Computed values

| Compound | Space group | System | Theory | Remark | Result | measured |
|---|---|---|---|---|---|---|
| cesium antimony bromide (Cs₃Sb₂Br₉) | #164 | after r2SCAN+rVV10 structural relaxation | B3LYP | - | theoretical band gap 2.9 eV | optical gap 2.31 eV (layered vacancy-ordered perovskite, powder, UV-vis reflectance) |
| Cs2SnI6 | Fm-3m | - | r²SCAN | - | lattice constant a 11.845 Å | a = 11.628 Å (cubic, powder, 298 K, XRD Rietveld refinement) |
| EuPO4 | P21/c | - | HSE | - | theoretical band gap 3.0 eV | - |
| fluorite europium(II) fluoride | - | - | LDA | the same as without the splitting, since it is a metal in LDA | highest phonon at Γ with LO-TO splitting 299 cm⁻¹ | zone-centre LO phonon 347 cm⁻¹ (fluorite, 298 K) |
| spinel iron chromite | - | - | vdW-DF2 | - | formation energy -2.1 eV/atom | formation enthalpy -1459 kJ/mol (298 K) |
| CuHg(SeO₃)₂ | #14 | - | vdW-DF2 | - | lattice constant a 7.888 Å; lattice constant b 10.819 Å; lattice constant c 7.672 Å; cell angle β 94.25 degrees | - |
| palladium thiophosphate (Pd₃P₂S₈) | #164 | after r2SCAN+rVV10 structural relaxation | PBE0 | - | theoretical least direct gap 3.51 eV | - |
| V₅Ge₃ | #140 | - | PET-OMat (a learned potential that was trained on PBE), at its own relaxed structure and not DFT's | - | formation energy -0.4 eV/atom | formation enthalpy -331.8 kJ/mol, or -0.4299 eV/atom (tetragonal, 298 K) |
| AgNbO3 | Pbcm | on the r2SCAN structure | HSE06 with spin-orbit coupling | - | theoretical band gap 3.1 eV | band gap 2.8 eV (polycrystal, UV-vis absorption) |
| gadolinium hexaboride (GdB₆) | #221 | - | PBE+D3 | - | elastic constant C33 484 GPa; elastic constant C44 53.7 GPa; elastic constant C66 53.7 GPa | C44 42 GPa (single crystal, 200 K, ultrasonic) |
| lithium trihydrogen selenite (Li(H₂SeO₃)(HSeO₃)) | #7 | - | GGA-PBE | - | lattice constant a 5.567 Å; lattice constant b 8.490 Å; lattice constant c 7.199 Å | - |
| orthorhombic PdS2 | Pbca | - | GGA-PBE | - | volume 23 Å³/atom | volume 18.99 Å³/atom (diffraction) |
| Hf2Au | I4/mmm | - | GGA-PBE | - | volume 21 Å³/atom | volume 20.19 Å³/atom (diffraction) |
| zinc selenite (ZnSeO₃) | #61 | - | HSE06+D3 | - | theoretical band gap 5.9 eV | - |
| Heusler Co₂TiSn | - | - | optB86b-vdW | - | net magnetic moment 0.5 μB/atom | saturation moment per atom 0.4925 μB (L2_1 Heusler, 5 K, SQUID magnetometry) |
| IrAs3 | Im-3 | - | PBE+D3 | - | elastic constant C33 271 GPa; elastic constant C44 83.4 GPa; elastic constant C66 83.4 GPa | - |
| SrAl2O4 | P21 | on the r2SCAN structure | G0W0 from r²SCAN | - | theoretical least direct gap 7.44 eV | optical gap 6.5 eV (onset of fundamental absorption in VUV spectra) |
| L12 Zr₃Al | - | - | HSEsol | - | bulk modulus 109 GPa | - |
| rock-salt europium telluride | - | - | revPBE | the same as its TO mode, since it is a metal in this method | LO phonon at Γ 101 cm⁻¹ | EuTe (phase not stated): zone-centre LO phonon 145 cm⁻¹ (1.8 K, resonant Raman scattering) |
| MoSi2-type Hf2Cu | I4/mmm | - | BLYP | - | lattice constant a 3.217 Å; lattice constant c 11.315 Å | a = 3.17, c = 11.133 Å (diffraction) |
| siderite (iron carbonate) | #167 | - | r²SCAN+D3, under hydrostatic pressure | D3 may have made this false | bulk modulus 124 GPa | bulk modulus 117 GPa (siderite, 300 K) |
| magnesium tetraboride (MgB₄) | #62 | - | r²SCAN+rVV10 | - | theoretical least direct gap 0.87 eV | - |
| Na2Be4(B2O5)(BO3)2 | P1 | - | r²SCAN0 | - | theoretical band gap 8.0 eV | - |
| α-arsenic telluride | #12 | - | r²SCAN, Reuss's bound, as under hydrostatic pressure | - | bulk modulus 15 GPa | bulk modulus 24 GPa (powder, high-pressure X-ray diffraction) |
| tetragonal potassium borohydride | - | - | RPBE | - | theoretical band gap 6.3 eV | - |
| beta-Ti3Au | Pm-3n | - | BLYP | - | spin moment of Ti 0.00 μB | - |
| CdI2-type germanium diiodide | #164 | after r2SCAN+rVV10 structural relaxation | PBEsol-1/2 | - | theoretical least direct gap 3.10 eV | band gap 2.59 eV (optical measurement) |
| KH | Fm-3m | - | GGA-PBE | - | lattice constant a 5.697 Å | a = 5.7 Å (B1) |
| rock-salt SrSe | Fm-3m | - | vdW-DF-cx | - | volume 30 Å³/atom | volume 30.23 Å³/atom (diffraction) |
| ilmenite cobalt titanate | - | - | r²SCAN+U | - | spin moment of Co 2.59 μB | ordered moment 3.08 μB (for Co, at 1.5 K, by neutron diffraction, on a powder) |
| La₅Ge₃ | #193 | - | GGA-PBEsol | - | formation energy -0.7 eV/atom | - |
| zinc telluride (ZnTe) | #216 | - | optB86b-vdW | - | longitudinal speed of sound 3.70 km/s; transverse speed of sound 2.00 km/s; Debye temperature 215 K | longitudinal speed of sound 3.8 km/s (298 K), Debye temperature 223 K |